1. tetragonal LaCr₂C₂ [#139]: r²SCAN number of 5d electrons per lanthanum atom in filled states 2.0, number of 4f electrons per lanthanum atom in filled states 0.2, occupied La 4f band center relative to the Fermi level -1.96 eV, number of 3d electrons per chromium atom in filled states 5.0, occupied Cr 3d band center relative to the Fermi level -2.74 eV, number of 2p electrons per carbon atom in filled states 3.3
2. tetragonal Ti₂Mn₂RuIrSi₂ [#115], Ir-193 Mossbauer data: r²SCAN isomer shift at Ir nuclei with respect to a metallic Ir absorber 0.56 mm/s
3. tetragonal Ca₂MnRh₄As₃ [#115]: r²SCAN bulk modulus 129 GPa
4. mangangordonite (MnAl₂(PO₄)₂(OH)₂·8H₂O): HSE06 computed bandgap 5.32 eV
5. monoclinic Ba₃Mg₂Au₄ [#12]: r²SCAN CIELAB lightness L* 85, CIE a* -7, CIELAB b* (+ yellow, − blue) 16, C* (CIELAB color) 17
6. tetragonal BaCu₂As₂ [#139]: r²SCAN single-crystal elastic constant C11 128 GPa, single-crystal elastic constant C13 52.4 GPa, single-crystal elastic constant C33 63.6 GPa, single-crystal elastic constant C44 38.8 GPa, single-crystal elastic constant C66 26.2 GPa
7. cubic Fe₇CoN₂ [#225]: r²SCAN number of 3d electrons per iron atom in filled states 6.6, occupied Fe 3d band center relative to the Fermi level -3.11 eV, number of 3d electrons per cobalt atom in filled states 7.7, occupied Co 3d band center relative to the Fermi level -2.76 eV, number of 2p electrons per nitrogen atom in filled states 4.4, occupied N 2p band center relative to the Fermi level -6.98 eV
8. Rh2Sn3S3 [R-3]: HSE06 computed bandgap 1.00 eV
9. tetragonal Ba₂Pt₄Ga₃Sb [#115]: r²SCAN Ba 5d projected DOS at the Fermi level (states/eV per Ba atom) 0.30, Pt 5d projected DOS at the Fermi level (states/eV per Pt atom) 0.23, Ga 4s projected DOS at the Fermi level (states/eV per Ga atom) 0.088, Ga 4p projected DOS at the Fermi level (states/eV per Ga atom) 0.37, Sb 5s projected DOS at the Fermi level (states/eV per Sb atom) 0.030, Sb 5p projected DOS at the Fermi level (states/eV per Sb atom) 0.31
10. orthorhombic Pu₃HfO₇ [#63]: r²SCAN saturation magnetic polarisation Js 1.05 T, P(EF) 100 %
11. BaIr2Zn2 [I4/mmm], 193Ir Mössbauer spectrum: r²SCAN isomer shift at Ir nuclei with respect to a metallic Ir absorber 1.70 mm/s
12. trigonal Ba₃ZnNb₂O₉ [#164]: r²SCAN average partial charge on barium by Bader partitioning 1.59 e, average partial charge on zinc by Bader partitioning 1.39 e, average partial charge on niobium by Bader partitioning 2.80 e, average partial charge on oxygen by Bader partitioning -1.31 e
13. Li4MnSbO6 [C2]: r2SCAN+U CBM effective mass 9.20 m₀
14. tetragonal Mg₂Pt₆B [#123]: r²SCAN mean atomic volume 14.8 Å³/atom
15. tetragonal CaBi₂S₂F₄ [#139]: r²SCAN pressure coefficient of the band gap dE_g/dP -5.2 meV/GPa, computed V(dE_g/dV) 0.51 eV, computed aV (lowest direct gap) 0.79 eV, K 98.2 GPa
16. La3Cu4Ga7 [C2/m]: r²SCAN nearest-neighbour spacing d(Cu–Cu) 2.49 Å, NN Cu–Ga separation 2.50 Å, nearest-neighbour spacing d(Ga–Ga) 2.63 Å, NN La–Ga separation 3.10 Å
17. orthorhombic CrCo₅ [#38]: r²SCAN average partial charge on chromium by Bader partitioning 0.61 e, average partial charge on cobalt by Bader partitioning -0.12 e
18. orthorhombic Rh₃Pt₄ [#71]: r²SCAN Rh 4d projected DOS at the Fermi level (states/eV per Rh atom) 1.87, Pt 5d projected DOS at the Fermi level (states/eV per Pt atom) 1.19
19. triclinic NaFe₂(HPO₄)(PO₄) [#2]: r2SCAN+U average partial charge on sodium by Bader partitioning 0.91 e, average partial charge on iron by Bader partitioning 1.50 e, average partial charge on hydrogen by Bader partitioning 0.67 e, average partial charge on phosphorus by Bader partitioning 3.88 e, average partial charge on oxygen by Bader partitioning -1.54 e
20. triclinic Ca(PF₆)F [#2]: r2SCAN shifted to the HSE06 gap RI at 589 nm (vibration direction 31° from b) 1.41, refractive index n for 589 nm light polarised nearly normal to the b–c plane 1.42, refractive index at 46° from [001] at a wavelength of 589 nm 1.43
21. arsenolite (As4O6) [Fd-3m]: r2SCAN+rVV10 shear modulus 11.3 GPa, elastic modulus (E) 26.9 GPa, Poisson's ratio (μ) 0.19, ρ 4.03 g/cm³, K 14.5 GPa, elastic anisotropy (universal index) 0.28 [measured: density 3.8 g/cm³ (arsenolite), bulk modulus 7 GPa (synchrotron powder XRD equation of state); As4O6 (amorphous): shear modulus 4.5 GPa, Young's modulus 11.9 GPa, Poisson's ratio 0.32]
22. monoclinic RaSeO₃ [#11]: r²SCAN average Bader volume per Ra atom 28.2 Å³, average Bader volume per Se atom 15.4 Å³, average Bader volume per O atom 16.7 Å³
23. orthorhombic LiTl₂SnBr₅ [#36]: r2SCAN+rVV10 shifted to the HSE06 gap threshold energy for direct absorption of 1 per micrometer 3.08 eV, computed offset of the absorption onset above the band gap 0.22 eV, threshold energy for direct absorption of 10 per micrometer 3.71 eV, linear absorption coefficient (direct transitions, 589 nm) 0.00 per μm, ideal solar cell efficiency for a 0.5 μm thick absorber with direct absorption only 3.1 %
24. triclinic BiRuO₅ [#1]: r2SCAN+rVV10 maximum sphere-projected spin moment 0.43 Bohr magnetons